DFT results

When IrPt5 in C2/m (at a pressure of 16 GPa) is calculated with PBEsol, the mean atomic volume is 14.2 A^3/atom.
When Cs2KGaF6 in Fm-3m (+3% uniaxial strain along [001]) is calculated with PBEsol, the mean atomic volume is 18.2 A^3/atom.
We ran r2SCAN+D3(BJ) on AlCl4Ga3S4 in Cm and found that its me* is 0.44 m₀.
When ordered NiSe1.5S0.5 in C2/m (biaxially strained by -0.75% in the (010) plane) is calculated with rev-vdW-DF2, the mean atomic volume is 17.0 A^3/atom.
We ran GAM on Co7Mo in Pmmm (at the lattice parameters of FeCo7) and found that its computed band gap is 0.00 eV.
We ran r2SCAN on LiNi2Al in P4/mmm and found that its formation energy per atom is -0.31 eV/atom.
When Ti2Ir6B in Fm-3m is calculated with LDA, the DOS within ~0.2 eV of EF is 0.367 states/eV per atom.
When Ag3GeS4 in Pmn21 is calculated with PBEsol, the DOS within ~0.4 eV of EF is 0.558 states/eV per atom.
When CCr2La2Si2 in I4/mmm (at a pressure of 2 GPa) is calculated with HSE06, the computed band gap is 0.00 eV.
When AlAs2In4N3 in Cm (uniaxial strain ε = +1% along [010]) is calculated with PBEsol, the DOS within ~0.2 eV of EF is 0.080 states/eV per atom, the strain-induced change in total energy is 0.471 meV atom⁻¹ and the axial stress under uniaxial loading (tensile positive) is 0.894 GPa.
When Y3Ga5O12 in Ia-3d is calculated with r2SCAN, the mean atomic volume is 11.6 A^3/atom. In experiments on Y3Ga5O12 (Ia-3d), the volume is 11.55 Å³/atom (diffraction).
We ran PBEsol+DMFT on CrCoPt6 in P4mm (+1% biaxial strain in the (001) plane) and found that its largest persistent d-electron local moment in the paramagnet is 3.406 Bohr magnetons and its maximum instantaneous local moment of a d shell is 3.681 Bohr magnetons.
We ran PBEsol on La2GaAl2Sn in P-6m2 and found that its formation energy per atom is -0.61 eV/atom.
When AgAlScZn in F-43m (at the lattice parameters of ScCuZnAl) is calculated with r2SCAN, the single-crystal elastic constant C44 is 91.50 GPa, the ν (Hill average) is 0.340, the vL (polycrystal) is 5.848 km/s, the speed of sound (shear waves, polycrystal) is 2.881 km/s and the Debye temperature from elastic wave velocities is 388.5 K.
When Mg2Hg3ZnS6 in P3m1 (at 2 GPa) is calculated with mBJ, the me* is 0.25 m₀.
When Rb3SiTe3 in C2/m (at the lattice parameters of K3SiTe3) is calculated with PBEsol, the average nearest-neighbor distance is 2.905 Å and the mean first-shell distance at the Rb site is 3.769 Å.
When Na6PO5Br in F-43m is calculated with PBEsol, the mean atomic volume is 16.0 A^3/atom.
When C8H12S4 in P-1 is calculated with rVV10 (remark: doubtful), the lattice parameter b is 6.685 Å.
We ran r2SCAN on Cu3Pt4 in I4/mmm and found that its bulk elastic modulus is 221 GPa.
We ran r2SCAN+D3(BJ) on InLuTe3 in Cmc21 and found that its computed Eg (direct) is 1.055 eV.
We ran HSE03+SOC on Nb2NiPt in Pmm2 (at 2 GPa) and found that its mean atomic volume is 15.0 A^3/atom.
We ran PBEsol on calcite-type BFeO3 (uniaxial strain ε = +1% along [0001]) (remark: doubtful) and found that its me* is 1.72 m₀.
When AuGe4 in Ccce is calculated with HSE03 (remark: doubtful: the k-mesh, or the interpolation on it, may be too coarse), the DOS within ~0.2 eV of EF is 0.375 states/eV per atom.
When BaCa2CdO8Si2 in P-3m1 is calculated with PBEsol, the mean atomic volume is 13.5 A^3/atom.
We ran HSE06 on S2Y in C2/m (at the lattice parameters of LuS2) and found that its computed band gap is 2.76 eV.
When O8V3W in Cmmm (biaxially strained by +1% in the (001) plane) is calculated with PET-OMat-S (machine-learned potential), the mean atomic volume is 11.1 A^3/atom.
We ran vdW-DF2 on BeFe2Si in P4/mmm and found that its mean atomic volume is 10.2 A^3/atom.
When Co2GeLaSb in P4/nmm is calculated with r2SCAN, the total magnetic moment per atom is 0.20 μB/atom.
When CaInSn in P63/mmc is calculated with PBEsol (remark: doubtful), the DOS within ~0.2 eV of EF is 0.345 states/eV per atom.
We ran rVV10 on skippenite (Bi2Se2Te) in R-3m (+2.4% uniaxial strain along [0001]) and found that its mean atomic volume is 32.2 A^3/atom. Experiment gives unstrained Bi2Se2Te (R-3m) a volume of 29.43 Å³/atom (diffraction).
When MoS6SnTa in Cm is calculated with HSE06, the computed band gap is 0.00 eV.
When Ge6SSe3Te2 in P3m1 (+3% biaxial strain in the (0001) plane) is calculated with PBEsol, the computed Eg (direct) is 0.269 eV.